First-principles data

- HfV3O6 (space group R-3): GGA-PBEsol calculated lowest direct band-gap energy E_dir 1.178 eV
- tetragonal Rh4Cu2In2BC (space group I4/mmm, No. 139), +4.5% shear strain between [110] and [001]: r²SCAN mean nearest-neighbour (NN) spacing 2.166 Å, shortest Cu nearest-neighbour distance 1.974 Å, longest Cu–neighbour distance in the first coordination sphere 2.045 Å
- tetragonal BaAl2ZrO6 (space group P4/mmm, No. 123), at 10 GPa: r²SCAN lattice parameter a 3.692 Å, lattice constant c 7.347 Å, calculated density 6.276 g/cm³, mean nearest-neighbour (NN) spacing 1.972 Å, shortest Zr nearest-neighbour distance 2.424 Å, longest Zr–neighbour distance in the first coordination sphere 2.611 Å
- cubic CrNbZn4 (space group F-43m, No. 216): TASK near-Fermi-level density of states (DOS, window half-width ≈ 0.2 eV) 0.328 states/eV per atom, spin polarisation of the electronic states near the Fermi level -95.60 %, maximum local spin moment 3.699 μ_B
- cubic Cu7Cd (space group Fm-3m, No. 225), +0.75% uniaxial strain along [001]: vdW-DF-cx near-Fermi-level density of states (DOS, window half-width ≈ 0.2 eV) 0.313 states/eV per atom
- monoclinic Ba2Ta3O8 (space group C2/m, No. 12), on the lattice of Ba2Ru3O8: r²SCAN mean nearest-neighbour (NN) spacing 2.100 Å, mean Ta-site bond distance (CN = 6) 2.063 Å
- Mg2ZrNi4Ge (space group P4/mmm): GGA-PBEsol mean atomic volume 14 Å³ per atom
- chalcopyrite CuAlS2, +0.5% biaxial strain in the (001) plane: HSE electron effective mass 0.30 m_e; vs expt.: unstrained CuAlS2 (I-42d): electron mass 0.12 m_e (single crystal, exciton reflectivity analysis)
- monoclinic Ca2SiTe4 (space group P2_1/m, No. 11): GGA-PBEsol E_form -0.9 eV/atom
- cubic BaSrHgPb (space group F-43m, No. 216): PET-OMAD-S (machine-learned potential) lowest optical phonon frequency at Γ (imaginary shown as negative) 34.79 cm-1
- monoclinic BaSrO4 (space group C2/m, No. 12), at 16 GPa: SevenNet-0 (machine-learned potential) mean atomic volume 14 Å³ per atom
- rhombohedral Pb4SnSe5 (space group R-3m, No. 166): r²SCAN mean atomic volume 29 Å³ per atom
- trigonal Nb3Co2PdSi3 (space group P3m1, No. 156): SevenNet-l3i5 (machine-learned potential) E_form -0.3 eV/atom
- tetragonal RuO2 (space group P4_2/mnm, No. 136): HSE mean atomic volume 10 Å³ per atom; vs expt.: volume 10.45 Å³/atom (diffraction)
- rhombohedral Ag3AsO4 (space group R3c, No. 161): CAM-B3LYP calculated lowest direct band-gap energy E_dir 4.632 eV; vs expt.: Ag3AsO4 (P-43n): band gap 1.55 eV (powder, diffuse reflectance)
- monoclinic Cs2Sr2STe2 (space group C2/m, No. 12): GGA-PBEsol mean atomic volume 45 Å³ per atom
- rhombohedral Y4PdAu2Zn (space group R-3m, No. 166): MACE-MPA-0 (machine-learned potential) incompressibility 74 GPa
- cubic Li3Zn (space group Fm-3m, No. 225): TM near-Fermi-level density of states (DOS, window half-width ≈ 0.2 eV) 0.449 states/eV per atom, Fermi-surface average of v_F 7.511 10⁵ m/s
- triclinic C6H22Br4N2Sn (space group P-1, No. 2): rVV10 m_h* (harmonic average over directions) 2.229 m_e, modulus of rigidity (Hill average) 5.70 GPa, Hill-averaged Young's modulus 15.05 GPa, isotropic Poisson ratio (VRH) 0.319
- orthorhombic MgHf4TiNi6 (space group Imm2, No. 44), +1% biaxial strain in the (001) plane, other dimensions held: vdW-DF2 near-Fermi-level density of states (DOS, window half-width ≈ 0.4 eV) 0.820 states/eV per atom
- tetragonal CrFePt6 (space group P4/mmm, No. 123), +0.8% biaxial strain in the (110) plane: PBEsol+DMFT largest persistent d-electron local moment in the paramagnet 3.654 μ_B, largest instantaneous d-electron local moment 3.869 μ_B
- Cr4Zn2CP (space group P-3m1): GGA-PBEsol elastic tensor component C13 132.2 GPa, elastic tensor component C33 338.7 GPa, elastic tensor component C44 101.0 GPa, isotropic Poisson ratio (VRH) 0.263, isotropic aggregate V_P 6.746 km s⁻¹, transverse sound velocity v_t of the polycrystalline aggregate 3.827 km s⁻¹
- trigonal AlB5N6 (space group P3m1, No. 156): PBE0@PBE calculated band gap E_g 5.3 eV
- PtPd3Ni4 (space group I4/mmm): EAM (force field) (remark: without LO-TO splitting) highest-frequency Γ mode without LO–TO splitting 256 cm-1
- CrPt4CoP (space group P4/mmm): GGA-PBEsol (remark: doubtful) elastic tensor component C13 186.1 GPa, elastic tensor component C33 306.1 GPa, elastic tensor component C44 84.24 GPa, maximum local spin moment 2.559 μ_B, isotropic Poisson ratio (VRH) 0.337, isotropic aggregate V_P 4.732 km s⁻¹
- PtNi2Cu2Al5 (space group P4mm): GGA-PBEsol elastic tensor component C33 179.4 GPa, elastic tensor component C44 104.8 GPa, isotropic Poisson ratio (VRH) 0.351, isotropic aggregate V_P 5.530 km s⁻¹, transverse sound velocity v_t of the polycrystalline aggregate 2.652 km s⁻¹, elastic-constant Debye temperature T_D 380.5 K
- orthorhombic Cr2AuN (space group Pmmn, No. 59): PBEsol+DMFT (remark: not the ground state) calculated band gap E_g 0.0 eV
- LaTlTe2 (space group R-3m): GGA-PBEsol mean atomic volume 36 Å³ per atom
- triclinic C9H3BCl4F2N2 (space group P-1, No. 2), at 3 GPa: r2SCAN+D4 m_h* (harmonic average over directions) 1.938 m_e
- trigonal GeSi5 (space group P-3m1, No. 164), +2% uniaxial strain along [0001], other dimensions held: r²SCAN (remark: without LO-TO splitting) highest-frequency Γ mode without LO–TO splitting 503 cm-1
- Mn2NiGe (space group P4/mmm): DFT-LDA net spin moment 0.9 μ_B/atom
- triclinic HfTiZr2O2 (space group P1, No. 1), at 4.5 GPa: HSE mean atomic volume 14 Å³ per atom